Calculations on KCd4P3 in R-3m with r²SCAN yield an a of 4.367 angstrom and a c of 35.66 angstrom. When KCd4P3 (R-3m) is measured, a = 4.353, c = 35.381 Å (200 K, diffraction). Calculations on Sb incorporated on the vanadium sublattice (12-fold site) in V5Se4 in I4/m (1/15 substitution) with r²SCAN yield an a of 9.427 angstrom, a c of 3.464 angstrom, a ⟨dNN⟩ (dopant site, 12-fold coordination) of 2.726 angstrom and a change in average atomic volume of 7.315 %. With r²SCAN, we obtain for In2Ga5PAs6 in Cm an a of 7.050 angstrom, a b-axis length of 4.070 angstrom and a c of 23.50 angstrom. With r²SCAN, we obtain for Hf incorporated on the Zr sublattice in C15 ZrMo2 in Fd-3m (1/8 substitution) an a of 7.591 angstrom, a ⟨dNN⟩ (dopant site, 16-fold coordination) of 3.177 angstrom and a change in average atomic volume of -0.250 %.